Nb5V2Mo5 (C2/m) was studied in r2SCAN, where its states at the Fermi level per eV per atom of its element (Nb 4d) equals 0.65, its states at the Fermi level per eV per atom of its element (V 3d) equals 0.86 and its states at the Fermi level per eV per atom of its element (Mo 4d) equals 0.45. Within r2SCAN+rVV10, C14H10N6O4Zn (Cc) is found to have a hole mass (at 6° from the normal to the bc plane) of 33 m_e and a hole mass (at 6° from c) of 44 m_e. RbAlP2O7 (P-1) was studied in r2SCAN, where its electron density of states mass equals 0.51 m_e, its effective density of conduction states at 300 K equals 9e+18 per cm³, its distance to the next conduction band equals 1.82 eV, its hole mass equals 4.7 m_e, its hole density of states mass equals 7.2 m_e and its effective density of valence states at 300 K equals 4.8e+20 per cm³. Within r2SCAN+rVV10 shifted to the HSE06 gap, SrSnS2 (Cm) is found to have a refractive index at long wavelengths of 3.13, an electronic permittivity of 9.78, a refractive index at 589 nm of 3.61, a birefringence at long wavelengths of 0.532, a birefringence at 589 nm of 0.556 and an onset of direct absorption at 1 per μm of 0.89 eV. Within r2SCAN+U, LiPuCl5 (C2/c) is found to have a nearest neighbours (Li–Cl) of 2.36 Å and a nearest neighbours (Pu–Cl) of 2.57 Å. HfTiSi (P4/nmm) was studied in r2SCAN, where its log moment slope with log volume equals 1.38 and its hydrostatic bulk modulus equals 143 GPa. Within r2SCAN, Ti3NbIn (Cmcm) is found to have a nearest neighbours (Ti–Nb) of 2.69 Å, a nearest neighbours (Ti–In) of 2.91 Å and a nearest neighbours (Ti–Ti) of 2.95 Å. Ba3Hf2S7 (Cmmm) was studied in r2SCAN+rVV10, where its mean Bader basin volume (Ba) equals 27.8 Å³, its mean Bader basin volume (Hf) equals 11.7 Å³ and its mean Bader basin volume (S) equals 28.8 Å³. BaNp2F8 (C2/m) was studied in r2SCAN shifted to the HSE06 gap, where its onset of direct absorption at 1 per μm equals 3.92 eV, its calculated onset above band gap equals 0.09 eV, its onset of direct absorption at 10 per μm equals 5.45 eV, its direct absorption at 589 nm equals 0.00 per μm and its efficiency of an ideal solar cell 0.5 μm thick by direct absorption equals 0.1 %. Within r2SCAN+rVV10 shifted to the HSE06 gap, BiMgInCl6 (P-31c) is found to have a refractive index at long wavelengths of 1.96, an electronic permittivity of 3.85, a refractive index at 589 nm of 2.04, a birefringence at long wavelengths of 0.023, a birefringence at 589 nm of 0.022 and a Abbe number of 16. Y8P3NS4 (R-3m) was studied in r2SCAN, where its absorption of a small sphere in water (400 to 700 nm) equals 13 μm²/μm³ and its absorption of a small sphere in water (700 to 1350 nm) equals 27 μm²/μm³. Within r2SCAN, KTl3(SeO3)2 (C2/m) is found to have an electron density of states mass of 2.0 m_e, an effective density of conduction states at 300 K of 7.2e+19 per cm³, a distance to the next conduction band of 0.18 eV, a hole mass of 1.5 m_e, a hole density of states mass of 2.1 m_e and an effective density of valence states at 300 K of 7.8e+19 per cm³. Within r2SCAN+rVV10 shifted to the HSE06 gap, Sr3MgBr8 (C222) is found to have a refractive index at 589 nm (along a) of 1.72, a refractive index at 589 nm (along b) of 1.73 and a refractive index at 589 nm (along c) of 1.74. Within r2SCAN+rVV10, Ba(NH3)2(BH4)2 (Pnc2) is found to have a volume of 9.5 Å³/atom. When it is measured, the volume is 10.42 Å³/atom (248 K, diffraction). Within r2SCAN+U, synchysite CaCe(CO3)2F is found to have a magnetic moment of 0.09 μB/atom. CdMn2SnCl8 (P2/m) was studied in r2SCAN+U+rVV10, where its mean Bader basin volume (Cd) equals 15.9 Å³, its mean Bader basin volume (Mn) equals 11.6 Å³, its mean Bader basin volume (Sn) equals 21.4 Å³ and its mean Bader basin volume (Cl) equals 29.2 Å³.